Sn3S2Se2Te2 (space group P3m1) by vdW-DF => average volume per atom 31.1 Å³/atom
PuAl3 (space group Pm-3m) by TM => average volume per atom 18.4 Å³/atom
Ni5Lu (space group P6/mmm), uniaxial strain ε = +2% along [0001] by PET-OMat-S (machine-learned potential) => average volume per atom 13.3 Å³/atom [expt.: unstrained Ni5Lu (P6/mmm): volume = 13.39 Å³/atom (diffraction)]
MnSmSi (space group P4/nmm) by MACE-MPA-0 (machine-learned potential) => average volume per atom 19.7 Å³/atom